Calculated properties

compound & space group & system & method & remark & result & lab value \\
\hline
Ti4Mn4H & P4/mmm & no spin & DFT-r2SCAN & - & ρ$_{calc}$ 6.45 g/cm³; atomisation energy per atom 3.86 eV/atom; total DOS at the Fermi energy 0.804 per eV per atom & - \\
triclinic Ca$_{2}$Hf$_{5}$O$_{12}$ & #2 & - & DFT-PBE & - & volume 13 Å^3/atom & - \\
tetragonal Mn$_{4}$FeCo$_{2}$ & #129 & - & DFT-r2SCAN & - & maximum local magnetic moment 3.78 μB; μ_0M_s 0.00 T; unsigned degree of spin polarisation at E$_{F}$ 0.0 % & - \\
cubic CdSiF$_{6}$ & #225 & - & DFT-r2SCAN & - & ΔE$_{f}$ -3.1 eV/atom & - \\
monoclinic Cr$_{2}$TeO$_{5}$ & #11 & - & r2SCAN+U & - & ρ$_{calc}$ 5.18 g/cm³; E$_{hull}$ (compound itself excluded from the hull) 115 meV/atom & - \\
orthorhombic ditellurium chloride & #62 & ISPIN = 1 & HSEsol & - & volume 35 Å^3/atom & - \\
orthorhombic K$_{2}$LiSb & #63 & - & DFT-HSE06 & - & ΔE$_{f}$ -0.6 eV/atom & - \\
tetragonal RbAg$_{2}$VSe$_{4}$ & #121 & - & r2SCAN+rVV10 & - & calculated E$_{g}$ 0.0 eV & - \\
BaFeON & P31 & double counting: following, kelvin: 600 & PBEsol+DMFT at 600 K, paramagnetic & - & DMFT gap in the paramagnetic phase 2.1 eV; largest long-lived local moment along one axis in paramagnetic DMFT 4.4 μB; highest DMFT-calculated instantaneous local moment along the quantization axis 4.49 μB & - \\
triclinic Mn$_{3}$F$_{8}$ & #2 & - & DFT-r2SCAN & - & ρ$_{calc}$ 3.59 g/cm³; E$_{hull}$ (compound itself excluded from the hull) 18 meV/atom; atomisation energy per atom 4.36 eV/atom & - \\
cubic CmPt & #221 & - & DFT-r2SCAN & - & ρ$_{calc}$ 16.54 g/cm³; E$_{hull}$ (compound itself excluded from the hull) 111 meV/atom; atomisation energy per atom 5.85 eV/atom; total DOS at the Fermi energy 0.57 per eV per atom & - \\
Cs5CuAs2 & R-3m & - & r2SCAN+rVV10 & - & ΔE$_{f}$ -0.5 eV/atom & - \\
rhombohedral Ba$_{3}$Er$_{4}$O$_{9}$ & #155 & - & DFT-PBE & 4f moments left out & magnetic moment per atom 0.0 μB/atom & - \\
orthorhombic CsAlTeSe & #71 & - & DFT-r2SCAN & - & calculated E$_{g}$ 2.4 eV & - \\
monoclinic FeRuO$_{4}$ & #13 & - & DFT-r2SCAN & - & ΔE$_{f}$ -1.3 eV/atom & - \\
tetragonal ThFeCoAs$_{2}$ & #129 & - & the learned potential PET-OMATPES, at its own relaxed structure and not DFT's & - & MLIP-relaxed volume 16.15 Å^3/atom; MLFF-predicted E$_{form}$ after MLFF relaxation -0.665 eV/atom; MLIP energy above competing phases (MLIP-relaxed structures) 185 meV/atom & - \\
Na2LaZn2P3 & I4/mmm & - & r2SCAN+rVV10 & - & ρ$_{calc}$ 4.06 g/cm³; E$_{hull}$ (compound itself excluded from the hull) 96 meV/atom; atomisation energy per atom 3.32 eV/atom & - \\
monoclinic AgCo$_{3}$CrSe$_{5}$ & #8 & - & DFT-r2SCAN & - & ρ$_{calc}$ 5.50 g/cm³; atomisation energy per atom 3.70 eV/atom & - \\
monoclinic K$_{2}$SiSe$_{4}$ & #12 & - & r2SCAN+rVV10 & - & ρ$_{calc}$ 3.35 g/cm³; E$_{hull}$ (compound itself excluded from the hull) 16 meV/atom; atomisation energy per atom 3.47 eV/atom & - \\
rhombohedral potassium niobate & #160 & - & DFT-r2SCAN & - & volume 28 Å^3/atom & KNbO3 (P4mm): volume = 12.98 Å³/atom (diffraction) \\
cubic RbMnH$_{3}$ & #221 & - & r2SCAN+rVV10 & - & ρ$_{calc}$ 3.57 g/cm³; E$_{hull}$ (compound itself excluded from the hull) 44 meV/atom; atomisation energy per atom 2.41 eV/atom & - \\
tetragonal CuCo$_{3}$S$_{4}$ & #121 & - & DFT-r2SCAN & - & magnetic moment per atom 0.2 μB/atom & - \\
tetragonal MgFeGaS$_{4}$ & #82 & - & DFT-r2SCAN & - & maximum local magnetic moment 3.62 μB; μ_0M_s 0.00 T; magnetic energy difference ΔE = E$_{other}$ − E$_{FM}$ (lowest-energy other order) -32 meV per magnetic atom & - \\
orthorhombic CaBiF$_{7}$ & #74 & - & DFT-HSE06 & - & ΔE$_{f}$ -2.6 eV/atom & - \\